Zn4GeSiO8 (I-4) was studied in GGA-PBEsol, where its formation energy from the elements equals -1.86 eV atom⁻¹.
Within GGA-PBE, orthorhombic Lu4Co2Ni11B4 (Cmmm) is found to have a formation energy from the elements of -0.36 eV atom⁻¹.
Within PBE+D3(BJ), hexagonal SnTe2 (P6_3mc) is found to have a formation energy from the elements of -0.14 eV atom⁻¹.
Within PET-OMat-S (machine-learned potential), orthorhombic Cu8SeS4Te3 (Cmm2) is found to have a formation energy from the elements of 0.13 eV atom⁻¹.
Within SevenNet-l3i5 (machine-learned potential), orthorhombic LaPO4 (Cmcm) is found to have a formation energy from the elements of -2.68 eV atom⁻¹. Measurements on LaPO4 (P21/c) find a formation enthalpy of -1994 kJ/mol (powder, 298 K, oxide melt solution calorimetry).
Within GGA-PBE, MoGeSi (I4mm) is found to have a formation energy from the elements of -0.30 eV atom⁻¹.
glaserite-type Na2BaMgP2O8 (P-3m1) was studied in GGA-PBEsol, where its formation energy from the elements equals -2.67 eV atom⁻¹.
Ge4SSe3 (Pm) was studied in rVV10, where its formation energy from the elements equals -0.30 eV atom⁻¹.
Within DFT-LDA, RbLiMgF4 (P4/mmm) (remark: doubtful: it includes the strain energy of another functional's geometry) is found to have a formation energy from the elements of -3.16 eV atom⁻¹.
trigonal HfTiTaN3 (P3m1) was studied in GGA-PBE (remark: doubtful: it includes the strain energy of another functional's geometry), where its formation energy from the elements equals -1.42 eV atom⁻¹.
Within rev-vdW-DF2, rhombohedral TiSiCSn (R3m) is found to have a formation energy from the elements of 0.25 eV atom⁻¹.
Y2SeTe2 (P-6m2) was studied in GGA-PBE, where its formation energy from the elements equals -1.38 eV atom⁻¹.